First-principles data

Task: estimate the DFT-HSE06 result for MgHgZn2TeSe3 (space group Cm).
Answer: mean atomic volume 27 Å³/atom

Task: estimate the rVV10 result for C4H10Br2CuN10 (space group P-1).
Answer: mean atomic volume 11 Å³/atom
Experiment gives it a volume of 11.06 Å³/atom (295 K, diffraction).